Formula & Space group & System & expt. & Method & Result \\
\hline
Cl1 Sc1 Te1 & - & 2D form, +1.2% in-plane uniaxial strain perpendicular to the shortest lattice vector & - & DFT (LDA) & electron affinity χ 5.12 eV \\
tetragonal BaTiO₃ & - & - & electron mass 6.5 m_e & GLLB-SC & electron band mass 0.82 m_e \\
Zr2SSe3 & C2 & - & - & DFT-PBEsol & volumetric mass density 4.061 g/cm³; average distance from each atom to its closest neighbor 2.474 Å; lattice parameter a 8.226 Å; unit-cell edge length b 10.92 Å; c-axis lattice parameter 8.220 Å; lattice angle β of the conventional cell 90.10 degrees \\
Pd & - & - & volume 14.75 Å³/atom (diffraction) & DFT-PBEsol & atomic volume 14.5 Å^3/atom \\